DFT results

Experiment gives InAs (wurtzite, P63mc) a band gap of 0.44 eV (nanostructure, 300 K, polarized photocurrent spectroscopy). WZ InAs was studied in sX-LDA (remark: doubtful: the gap is so narrow that the bands may be crossed or inverted), where its calculated lowest direct band-gap energy E_dir equals 0.115 eV.

GeClBr [C2/m] (P = 4 GPa) was studied in rVV10, where its volume per atom equals 24.9 Å^3/atom.

Rb2PbCd2Se4 [C2/m] (+1% axial strain in the [010] direction) was studied in HSE06, where its calculated lowest direct band-gap energy E_dir equals 2.599 eV.

Within HSE12, ordered GeSe0.75Te0.25 [Cmmm] is found to have a volume per atom of 23.3 Å^3/atom.